When the (10-11) surface of ilmenite-type NaNbO3 (space group R-3) (4.5 Å film) is calculated with r²SCAN, the E$_{vac}$ − E$_{CBM}$ is 2.49 eV.
We ran GGA-PBE on the (010) facet of Zr$_{3}$Hf$_{2}$N$_{5}$ (space group No. 71) (4.5 Å film) and found that its DOS near E$_{F}$ (about ±0.2 eV) is 0.477 states/eV per atom.
When ZrSnH3 (space group Cmcm) is calculated with GGA-PBE, the DOS near E$_{F}$ (about ±0.4 eV) is 0.198 states/eV per atom.
When Hf4TiC5 (space group C2/m) is calculated with GGA-PBE, the DOS near E$_{F}$ (about ±0.2 eV) is 0.136 states/eV per atom.
When NbTaLi$_{2}$O$_{6}$ (space group No. 38) is calculated with r²SCAN, the calculated widest DOS gap near the Fermi level E$_{F}$ is 3.831 eV and the calculated ε(lowest unoccupied) − ε(highest occupied) is 3.831 eV.
When HgCd$_{4}$SSe$_{4}$ (space group No. 160) is calculated with GGA-PBEsol, the a-axis lattice constant is 4.280 angstrom, the cell parameter along the c axis is 52.36 angstrom, the crystallographic density D$_{x}$ is 5.987 g/cm³, the mean nearest-neighbour (NN) spacing is 2.606 angstrom and the smallest interatomic separation is 2.532 angstrom.
We ran r2SCAN+D3(BJ)-ATM on a neutral vacancy on the nitrogen sublattice (site 1 of 6) in Zr$_{2}$HfN$_{3}$ (space group No. 8) (36-atom cell, from the pure elements) (remark: doubtful: it includes the strain energy of another functional's geometry) and found that its formation energy E$_{f}$ is 3.82 eV.
When the (110) facet of AlCdCuMn (space group No. 99) (4.0 Å film) is calculated with LDA (remark: doubtful: it includes the strain energy of another functional's geometry), the surface energy γ is 1.55 J/m².
When the (010) facet of Co$_{2}$AgNaO$_{4}$ (space group No. 12) (5.7 Å film) is calculated with r²SCAN (remark: doubtful: it includes the strain energy of another functional's geometry), the surface energy γ is 1.68 J/m².
When the (010) facet of Al$_{6}$Pt$_{2}$NiRu$_{3}$ (space group No. 65) (6.4 Å film) is calculated with r²SCAN, the work function is 4.83 eV.
We ran GGA-PBEsol on the (010) facet of ZrGe$_{2}$ (space group No. 63) (14.9 Å film) and found that its calculated bandgap is 0.00 eV. As measured, bulk ZrGe2 (oC12 (ZrSi2), Cmcm) has a band gap of 0 eV (a metal, no gap).
We ran GGA-PBEsol on neutral interstitial hydrogen in ZnMgSe$_{2}$ (space group No. 156) (36-atom cell) and found that its net spin magnetic moment per cell is 1 μ_B and its largest atomic spin magnetic moment is 0.230 μ_B.
When a substitutional indium impurity at the silver site (next to 9 Ag and 3 Al) in AlAg$_{4}$ (space group No. 166) (25% In) is calculated with LDA, the DOS near E$_{F}$ (about ±0.4 eV) is 0.298 states/eV per atom.
When the (100) facet of InAgSe$_{2}$ (space group No. 129) (5.9 Å film) is calculated with PBE+D3(BJ), the DOS near E$_{F}$ (about ±0.2 eV) is 0.580 states/eV per atom.
When the (010) surface of Sb4SeTe5 (space group C2/m) (4.2 Å film) is calculated with HSE06, the calculated bandgap is 1.82 eV.
When the (010) facet of PdPtGe$_{2}$ (space group No. 26) (18.5 Å film) is calculated with r²SCAN, the DOS near E$_{F}$ (about ±0.2 eV) is 0.418 states/eV per atom.
We ran MEAM (force field) on the (11-20) facet of Al$_{2}$Co (space group No. 164) (6.9 Å film) and found that its surface energy γ is 1.53 J/m².
When the (001) facet of AlGaInN$_{3}$ (space group No. 4) (4.9 Å film) is calculated with GGA-PBE, the calculated direct band gap is 1.348 eV.
We ran RPBE on a neutral Pd vacancy (site 3 of 3) in PtPd5Si3 (space group Cm) (27-atom cell) and found that its DOS near E$_{F}$ (about ±0.4 eV) is 0.213 states/eV per atom.
When the (100) facet of MoWSi$_{4}$ (space group No. 12) (3.9 Å film) is calculated with GGA-PBEsol, the work function is 4.48 eV.
When Ga3Al2AsSb4 (space group Cm) is calculated with r²SCAN (remark: doubtful), the DOS near E$_{F}$ (about ±0.4 eV) is 0.020 states/eV per atom.
When a substitutional sodium impurity at the hafnium site in Ti$_{2}$HfC$_{3}$ (space group No. 164) (1 in 4) is calculated with TPSS (remark: doubtful: it includes the strain energy of another functional's geometry), the substitution energy is 7.27 eV.
When TiO$_{2}$ (space group No. 152) is calculated with GGA-PBEsol, the volume is 19.7 Å³/atom. When TiO2 (P42/mnm) is measured, the volume is 10.41 Å³/atom (diffraction).
We ran GGA-PBE on YB$_{2}$C$_{2}$ (space group No. 127) and found that its DOS near E$_{F}$ (about ±0.4 eV) is 0.173 states/eV per atom.